First-principles data

[GFN1-xTB (tight binding)] NbWS4 [P-6m2, hexagonal], Ta_Nb, 1 in 4: density of states within about 0.4 eV of the Fermi level = 0.466 states/eV per atom
[r2SCAN] ZnSnSb2, (110) film, about 9 Å thick, with As for the outermost Sb: electron affinity = 4.48 eV
[PBEsol] wurtzite GaP [P63mc], under -0.75% of biaxial strain in the (0001) plane: computed widest gap near the Fermi level = 1.321 eV, computed gap between filled and empty levels = 1.321 eV; vs lab value: GaP (P63mc): band gap 2.19 eV (nanostructure, film, 10 K, photoluminescence excitation)
[PET-OMAD-S+D3(BJ) (machine-learned potential)] Hf2ZrS6 [C2/m] (remark: without LO-TO splitting): top optical phonon = 336 cm-1
[SevenNet-l3i5 (machine-learned potential)] ScIn3Si4O14 [C2, monoclinic]: shear modulus (Hill average) = 62.07 GPa, Young's modulus (Hill average) = 163.9 GPa, highest zone-centre vibration of the computed cell = 1111 cm⁻¹, energy of mixing from In2Si2O7 and Sc2Si2O7 in the C2/m structure = 3.053 meV/atom
[WC] CoPtNi [I4mm, tetragonal]: density of states within about 0.4 eV of the Fermi level = 1.154 states/eV per atom, spin polarisation near the Fermi level = -59.51 %, largest spin moment on one atom = 1.803 μB
[PBEsol] B1 CaTe, (001) face, 15.7 Å film: ionization energy = 4.63 eV
[PBE] TlIn2I3, two-dimensional (2D) nanosheet: computed band gap = 2.25 eV
[r2SCAN] M'-LuTaO4: volume = 11.9 Å³/atom; vs lab value: volume 11.92 Å³/atom (diffraction)
[r2SCAN+D3(BJ)] ordered WS0.5Se1.5 [P-6m2, hexagonal], neutral Vac_Se (site 1 of 3), 36-atom cell, from the pure elements: defect formation energy = 3.08 eV
[PBEsol] LaSi2TaO8 [I-4m2, tetragonal], (100) face, 3.4 Å film: surface energy = 0.88 J/m2
[r2SCAN+rVV10] trigonal Te [P3121], (0001) surface, 17.9 Å film: work function = 5.22 eV; vs lab value: Te (P3121): work function 4.7 eV (polycrystal, preferred literature value)
[rVV10] ordered W0.5Mo0.5O3 [Pm, monoclinic] (remark: without LO-TO splitting): top optical phonon = 1001 cm-1
[PBE] Ta2O5 [Cmmm, orthorhombic], (010) face, 6.5 Å film: ionization energy = 5.63 eV
[PET-OMat-S (machine-learned potential)] WMoIrCo4Cu [Pm]: volume = 12.4 Å³/atom
[LDA] Tl2SnCl6 [Fm-3m, cubic], (111) face, 17.8 Å film: computed smallest direct gap = 1.880 eV
[MACE-MPA-0 (machine-learned potential)] RuRhGa2 [Fm-3m, cubic], (110) face, 10.6 Å film: surface energy = 1.61 J/m2
[revTPSS] ordered ZnS0.5Se0.5 [P-4m2, tetragonal], neutral Zn_S, 32-atom cell: computed widest gap near the Fermi level = 1.254 eV, computed gap between filled and empty levels = 0.117 eV
[PBE+D3(BJ)] Au3In [Pmmn, orthorhombic], (100) face, 9.6 Å film (remark: doubtful: it includes the strain energy of another functional's geometry): surface energy = 1.21 J/m2
[PBE] TlGa3Al4 [R-3m, rhombohedral] (remark: doubtful: it includes the strain energy of another functional's geometry): energy of mixing from GaAl and TlAl in the R-3m structure = 45.79 meV/atom
[PBEsol] Zr2CN [P-6m2, hexagonal]: density of states within about 0.4 eV of the Fermi level = 0.266 states/eV per atom
[PBE] ZrHf5C5N [Cm, monoclinic]: density = 11.71 g/cm³, mean distance to the nearest neighbour = 2.303 Å, lattice constant a = 17.06 Å, lattice constant b = 3.282 Å, lattice constant c = 5.683 Å, β of the conventional cell = 109.5 °
[PBE] ordered HgS0.5Se0.5 [P3m1, trigonal] (remark: doubtful): shear modulus (Hill average) = 13.46 GPa, Young's modulus (Hill average) = 36.80 GPa, elastic constant C11 = 64.53 GPa, elastic constant C12 = 40.96 GPa, elastic constant C13 = 31.69 GPa, elastic constant C33 = 77.26 GPa
[PBE] ScCrC2 [P63/mmc, hexagonal], (11-20) face, 6.5 Å film (remark: doubtful): density of states within about 0.2 eV of the Fermi level = 0.701 states/eV per atom
[r2SCAN] SnSiC2 [P3m1]: computed widest gap near the Fermi level = 1.071 eV, computed gap between filled and empty levels = 1.071 eV
[LDA] HfTi3Si2Ge2 [Fmmm] (remark: doubtful: it includes the strain energy of another functional's geometry): energy of mixing from Ti2SiGe and Hf2SiGe in the Pmmm structure = 19.14 meV/atom
[PBEsol] Al3BAs4 [R3m, rhombohedral]: lattice constant a = 3.861 Å, lattice constant c = 38.39 Å
[LDA] ordered In0.75Ga0.25Se [P3m1, trigonal], Ge_In (site 2 of 3), 8.33% Ge (remark: doubtful: the moment doesn't fit the electron count, so bands are partly filled on this k-mesh): net spin moment of the cell = 0.535 μB, largest spin moment on one atom = 0.105 μB
[PET-OMat-S (machine-learned potential)] Ga2In2AsSb3 [Cm, monoclinic]: transverse speed of sound in a polycrystal = 2.086 km/s, elastic Debye temperature = 219.0 K
[PW91] In3P2As [P3m1, trigonal], (11-20) face, 10.5 Å film (remark: doubtful: it includes the strain energy of another functional's geometry): surface energy = 0.54 J/m2
[LDA] SrSi [Cmcm, orthorhombic], (100) face, 7.1 Å film: work function = 3.48 eV
[PW91] InGaAlAs3, (100) slab, about 8 Å thick ({100} on the underlying tetragonal axes), with P for the outermost As: ionization energy = 5.26 eV